DFT results

Task: estimate the r2SCAN result for triclinic Sn2AuNb (P1, #1).
Answer: volume 23.1 Å³ per atom

Task: estimate the r2SCAN+rVV10 result for trigonal ReUO6 (P-3, #147).
Answer: volume 14.1 Å³ per atom

Task: estimate the r2SCAN result for tetragonal Co2PrAs2 (I4/mmm, #139).
Answer: bulk modulus 109 GPa

Task: estimate the r2SCAN+rVV10 result for orthorhombic Be2TeSe (Pna2_1, #33).
Answer: density 4.75 g/cm³, energy above competing phases 32 meV/atom and cohesive energy 3.92 eV/atom

Q: What does r2SCAN give for rhombohedral HfGaAuO3 (R-3m, #166)?
A: The density is 9.71 g/cm³, the energy above competing phases is 262 meV/atom, the cohesive energy is 5.77 eV/atom and the states at Fermi level is 0.06 per eV per atom.

Task: estimate the r2SCAN+rVV10 result for an orthorhombic NO2(110) slab (Pnma, #62) (remark: perhaps lowered by a distortion).
Answer: surface energy 0.22 J/m²

Q: What does r2SCAN give for cubic Fe5YO8 (F-43m, #216)?
A: The volume is 11.4 Å³ per atom.

Task: estimate the r2SCAN result for tetragonal MgNH (P4/nmm, #129) (NM calculation).
Answer: computed least direct gap 2.44 eV

Q: What does r2SCAN give for orthorhombic VLi3O4 (Pmn2_1, #31)?
A: The volume is 10.5 Å³ per atom.
In experiments on it, the volume is 10.65 Å³/atom (diffraction).

Task: estimate the r2SCAN result for tetragonal Mo2TiSi (P4_2/mmc, #131).
Answer: computed band gap 0.00 eV

Task: estimate the HSE06 result for monoclinic Tc3Pb2O8 (P2/m, #10).
Answer: formation energy -1.34 eV per atom

Task: estimate the HSE06 result for tetragonal SnTiMn2Ba4O11 (P4_2/mmc, #131).
Answer: mean altermagnetic splitting in HSE06 0.261 eV